r2SCAN meta-GGA run on TaNb7N8 (Pmm2) finished: lattice parameter a = 2.970 Å, length of lattice vector b = 5.591 Å, c lattice constant = 10.27 Å, theoretical density = 9.188 g/cm^3, ⟨d_NN⟩ = 2.206 Å, shortest bond length from Ta to its first coordination sphere = 2.194 Å
DFT (PBE) run on In2AgZn (Fm-3m) finished: theoretical density = 7.604 g/cm^3, ⟨d_NN⟩ = 3.057 Å, lattice parameter a = 7.060 Å, ⟨d_NN⟩ (In site, 8-fold coordination) = 3.057 Å
DFT (PBE) run on MnFeCo2 intermetallic (P2/m), +1% strain applied along the [100] axis finished: magnetic moment per atom = 2.2 Bohr magnetons per atom
PET-OMat-S (machine-learned potential) run on K3NaHg8 (P3m1) finished: G_Hill = 5.64 GPa, isotropic Young's modulus in the Voigt–Reuss–Hill (VRH) scheme = 14.96 GPa, elastic stiffness coefficient c11 = 22.45 GPa, elastic stiffness coefficient c12 = 8.55 GPa, elastic stiffness coefficient c13 = 11.77 GPa, elastic stiffness coefficient c33 = 20.91 GPa
PET-OMat-S (machine-learned potential) run on cesium nickel chloride CsNiCl3 (P63/mmc) finished: E_f = -1.4 eV atom⁻¹
WC run on FePdNiPt intermetallic (P4/mmm) finished: spin polarisation in the vicinity of the Fermi level = -58.36 %, largest atomic spin magnetic moment = 3.095 Bohr magnetons
DFT (PBEsol) run on cadmium lead telluride Cd3PbTe4 (Amm2) finished: theoretical density = 5.901 g/cm^3, ⟨d_NN⟩ = 2.852 Å, lattice parameter a = 4.636 Å, length of lattice vector b = 9.661 Å, c lattice constant = 13.25 Å, ⟨d_NN⟩ (Te site, 4-fold coordination) = 2.895 Å
DFT (PBEsol) run on MgY intermetallic (P-6m2) finished: mean atomic volume = 27 Å3/atom; vs observed: MgY (Pm-3m): volume 27.65 Å³/atom (diffraction)
DFT (PBEsol) run on VSnS3Se (P3m1) finished: mean density of states in a window of roughly ±0.2 eV centred on E_F = 0.417 states/eV per atom, spin polarisation in the vicinity of the Fermi level = 75.93 %, largest atomic spin magnetic moment = 1.155 Bohr magnetons
DFT-LDA run on zinc indium gallium oxide Zn3InGaO6 (R3m), +2% strain applied along the [0001] axis finished: theoretical energy band gap = 0.7 eV; vs observed: Zn3InGaO6 (amorphous): optical gap 2.95 eV (298 K, nominal target composition, film Zn content differs, Tauc plot)
MACE-MPA-0 (machine-learned potential) run on CaCdZn6S8 (P-42m) finished: E_f = -0.9 eV atom⁻¹
r2SCAN+D3(BJ) run on Al4TeSe2S (P3m1) finished: m_e* = 0.47 m_e
DFT (PBE) run on Fe3Co2Pt intermetallic (P2/m), biaxially strained by -0.75% in the (001) plane finished: lattice parameter a = 2.569 Å, length of lattice vector b = 3.803 Å, c lattice constant = 7.620 Å, theoretical density = 10.85 g/cm^3, ⟨d_NN⟩ = 2.444 Å, shortest bond length from Pt to its first coordination sphere = 2.569 Å
PET-OMat-S (machine-learned potential) run on CaCo4O8 (R-3m), +1% uniaxial strain along [0001] finished: elastic strain energy = 0.339 meV atom⁻¹, uniaxial stress (tension positive) = 0.960 GPa
rigid-ion Morse (force field) run on SnSi3O8 (Pmmm), biaxially strained by +1% in the (001) plane finished: elastic strain energy = 3.853 meV atom⁻¹, average in-plane stress (σ_xx + σ_yy)/2 (tensile > 0) = 6.568 GPa
DFT-LDA run on MnFePtNi intermetallic (Cmmm), at 1.5 gigapascals finished: mean atomic volume = 11 Å3/atom
DFT (PBE) run on SiS2 (P6222) finished: hole conductivity effective mass (directional harmonic mean) = 1.016 m_e
DFT (PBE) run on indium gallium aluminum phosphide InGaAlP3 (Imm2), biaxially strained by -2% in the (001) plane finished: lattice parameter a = 3.910 Å, length of lattice vector b = 3.916 Å, c lattice constant = 17.32 Å, theoretical density = 3.812 g/cm^3, ⟨d_NN⟩ = 2.404 Å, shortest bond length from Al to its first coordination sphere = 2.374 Å
DFT (PBEsol) run on PdZn intermetallic (Pm-3m), in the AuZn lattice (remark: without LO-TO splitting) finished: highest Γ-point phonon frequency = 151 cm^-1
DFT (PBEsol) run on Mo2MnSi (Fm-3m) (remark: not the ground state) finished: E_f = -0.1 eV atom⁻¹
PBE+U run on cesium potassium nickel fluoride CsKNiF6 (F-43m) finished: m_e* = 3.62 m_e
DFT (PBE) run on Ti3Co3Ge2Si (P-6), -1% biaxial strain in the (0001) plane finished: mean atomic volume = 13 Å3/atom
DFT (PBEsol) run on gallium aluminum nitride GaAlN2 (P3m1) finished: low-frequency dielectric constant = 9
r2SCAN meta-GGA run on LaErPAs (R3m), +1.5% strain applied along the [0001] axis (remark: doubtful) finished: mean density of states in a window of roughly ±0.2 eV centred on E_F = 1.257 states/eV per atom, spin polarisation in the vicinity of the Fermi level = -90.07 %